Simulation summary

Compound, Space group, System, Functional, Remark, Result, experimental value
Ag5Bi3Sb4, Pmm2, -, PET-MAD-S 1.6 (machine-learned potential), -, wavenumber of the lowest-lying optical phonon at the Brillouin zone centre (negative if imaginary) -39.35 1/cm, -
triclinic Mg3GeZn2O6, P1, -, DFT (PBEsol), -, formation energy from the elements -1.98 eV/atom, -
AuCl, -, "nanosheet, -1% biaxial strain in its plane", DFT (PBE), doubtful, hole effective mass (harmonic mean over directions) 0.576 m_e, -
CuAu-ordered Ga0.5Al0.5As, -, -1% biaxial strain in the (001) plane, PBEsol+D3, -, hole effective mass (harmonic mean over directions) 0.133 m_e, -
ZnS, P3m1, -, PET-MAD-S 1.6+D3(BJ) (machine-learned potential), -, formation energy from the elements -0.71 eV/atom, "ZnS (sphalerite, F-43m): formation enthalpy = -1.068 eV/atom (298 K)"
trigonal In5AlN6, P31m, -, r2SCAN meta-GGA, -, transverse sound velocity vt of the polycrystalline aggregate 3.181 km/s; Debye temperature derived from elastic moduli 433.6 K, -
ordered GaSe0.5S0.5, -, "nanosheet, -2% biaxial strain in its plane", DFT (PBEsol), -, average distance from each atom to its closest neighbor 2.388 Å; geometric thickness (center to center of the outermost atoms) 4.800 Å; shortest Ga–neighbor distance in the first coordination shell 2.349 Å; longest Ga bond length in the first coordination shell 2.442 Å, -
cubic IrAl, Pm-3m, on the lattice of NiAl, DFT-LDA, -, B0 480 GPa, -
monoclinic SnMgSiGeN4, Cm, -1% biaxial strain in the (001) plane, mBJ, -, electron effective mass m* 0.69 m_e, -
BN, P63/mmc, -, non-SCC DFTB+LJ (tight binding), -, theoretical smallest valence-to-conduction band gap at the same k-point 3.479 eV, "BN (hexagonal (layered), P63/mmc): smallest direct gap = 6.42 eV (film, 300 K, photocurrent excitation spectroscopy)"
1T-NbTe2, P-3m1, -, PBE+D3(BJ), -, formation energy from the elements -0.42 eV/atom, -
beta-Sn, I41/amd, -, DFT (PBEsol), -, DOS near EF (about ±0.2 eV) 0.463 states/eV per atom; average Fermi velocity 12.98 10⁵ m/s, -
tetragonal ZrMoS5, I4mm, -, DFT (PBEsol), -, lattice constant a 6.424 Å; lattice constant c 11.72 Å; D_calc 2.386 g/cm³; average distance from each atom to its closest neighbor 2.276 Å; shortest S–neighbor distance in the first coordination shell 2.202 Å; longest S bond length in the first coordination shell 2.434 Å, -
monoclinic Ta3W2Ru5, P2/m, -, DFT (PBE), -, mean atomic volume 15.6 Å3/atom, -
hexagonal WS2, P6_3/mmc, +2.4% biaxial strain in the (0001) plane, rSCAN, -, theoretical band gap 0.80 eV, "unstrained WS2 (2H, P63/mmc): band gap = 1.35 eV (bulk)"
trigonal ordered Hg0.5Zn0.5O, P3m1, -, SevenNet-l3i5 (machine-learned potential), without LO-TO splitting, highest optical phonon frequency at Γ 520 1/cm, -
cubic Cu4Zn4AsP3, P-43m, +3% biaxial strain in the (001) plane, r²SCAN+rVV10, doubtful, elastic strain energy 8.227 meV per atom, -
cubic ordered V3Ge0.5Si0.5, Pm-3, -2.4% uniaxial strain along [001], DFT (PBE), -, D_calc 6.431 g/cm³; average distance from each atom to its closest neighbor 2.377 Å; shortest Si–neighbor distance in the first coordination shell 2.595 Å; longest Si bond length in the first coordination shell 2.642 Å; mean ε_trans 0.786 %, -
cotunnite-type SrH2, -, "-3.6% biaxial strain in the (001) plane, other dimensions held", TPSS, -, electron effective mass m* 0.58 m_e, -
orthorhombic Ge3ZrSn2O9, Cmmm, -, r2SCAN meta-GGA, -, formation energy from the elements -1.58 eV/atom, -
orthorhombic InGa2AlSb4, Pmm2, -2.25% biaxial strain in the (100) plane, PW91, -, theoretical smallest valence-to-conduction band gap at the same k-point 0.248 eV, -
orthorhombic MnHg2Ga2, Fmmm, -, DFT (PBEsol), not the ground state, net magnetization 0.21 Bohr magnetons per atom, -
Ru3Co6Ni5, P3m1, -, SevenNet-0 (machine-learned potential), -, C44 54.97 GPa, -
Sn2PtS4Se2, -, nanosheet, DFT (PBE), -, conduction band minimum below the vacuum level 4.81 eV, -
orthorhombic KGd2CuS4, Cmcm, -, PBE+U, -, formation energy from the elements -1.89 eV/atom, -
rhombohedral GaBO3, R-3c, on the lattice of AlBO3, DFT (PBEsol), -, average distance from each atom to its closest neighbor 1.478 Å; mean distance d_avg of the 6 nearest atoms from the Ga site 1.935 Å, -
orthorhombic FePt3Ni2, Pmmm, -, EAM (force field), without LO-TO splitting, highest optical phonon frequency at Γ 242 1/cm, -
trigonal HfTaSnS6, P3m1, at 1 GPa, PBE+D3(BJ), -, lattice constant a 3.517 Å; lattice constant c 17.03 Å; D_calc 6.104 g/cm³; average distance from each atom to its closest neighbor 2.519 Å; shortest Hf–neighbor distance in the first coordination shell 2.517 Å; longest Hf bond length in the first coordination shell 2.519 Å, -
tetragonal Cu2GaAlSe4, I-4, +3% uniaxial strain along [100], DFT (PBE), -, electron effective mass m* 0.08 m_e, -
trigonal BaSb2O6, P-31m, -, GW (G0W0@PBE), -, theoretical band gap 4.74 eV, -
BiVBr6, -, "sheet, +3% uniaxial strain along a shortest lattice vector", WC, -, valence band maximum below the vacuum level 5.82 eV, -
zinc-blende AlSb, -, -, PET-MAD-S 1.6 (machine-learned potential), -, formation energy from the elements -0.26 eV/atom, formation enthalpy = -50.4 kJ/mol